DFT results

compound & space group & case & theory & remark & top optical phonon [cm-1] & observed \\
\hline
tetragonal Y$_2$ZnNiB$_2$N$_2$ & P$\bar{4}$m2, No. 115 & - & MACE-MPA-0 (machine-learned potential) & without LO-TO splitting & 996 & - \\
chalcopyrite MgSiN$_2$ & - & at 10 GPa & PBEsol & without LO-TO splitting & 910 & MgSiN2 (wurtzite-derived orthorhombic, Pna21) at ambient pressure: highest zone-centre phonon 1026 cm⁻¹ (powder, Raman) \\
rhombohedral LaCo$_2$Al & R$\bar{3}$m, No. 166 & lattice parameters set to LaPd$_2$Al values & PBEsol & without LO-TO splitting & 309 & - \\
tetragonal Zr$_2$Pt$_2$GaSb & I$\bar{4}$2d, No. 122 & at 2 GPa & PBEsol & without LO-TO splitting & 241 & - \\
monoclinic Sr$_2$TaNbO$_7$ & Cm, No. 8 & - & PBEsol & without LO-TO splitting & 863 & - \\
CrB-type NiB & - & -4.5% [010] uniaxial strain & r2SCAN & without LO-TO splitting & 818 & - \\
orthorhombic CN & Pnnm, No. 58 & +1% [010] uniaxial strain & PBEsol & without LO-TO splitting & 1327 & unstrained CN (Pbca): highest zone-centre phonon 2340 cm⁻¹ (20 K, Raman spectroscopy) \\
tetragonal BaEu$_4$Mg & P4/mmm, No. 123 & - & PBEsol & without LO-TO splitting & 185 & - \\
tetragonal SrCaGa & P4/nmm, No. 129 & - & PBEsol & without LO-TO splitting & 210 & - \\
tetragonal VRu$_2$Zn & P4/mmm, No. 123 & uniaxial [110] strain of -1.5%, laterally clamped & r2SCAN & without LO-TO splitting & 278 & - \\
rhombohedral RbAu$_3$Si & R3m, No. 160 & (11$\bar{2}$0) in-plane biaxial strain of +0.5% & N12 & without LO-TO splitting & 298 & - \\
RhPSe & P213 & at 10 GPa & r2SCAN & without LO-TO splitting & 423 & - \\
As2O3 & P31c & at 10 GPa & r2SCAN & without LO-TO splitting & 763 & As2O3 (P21/c) at ambient pressure: highest zone-centre phonon 814 cm⁻¹ (Raman) \\
tetragonal AgGa$_3$As$_2$Te$_2$ & P$\bar{4}$m2, No. 115 & - & r2SCAN & without LO-TO splitting & 258 & - \\
rhombohedral HgCd$_3$S$_3$Te & R3m, No. 160 & - & SevenNet-l3i5 (machine-learned potential) & without LO-TO splitting & 265 & - \\
tetragonal Tl$_4$SbAsBi$_2$ & I$\bar{4}$, No. 82 & - & MACE-MPA-0 (machine-learned potential) & without LO-TO splitting & 145 & - \\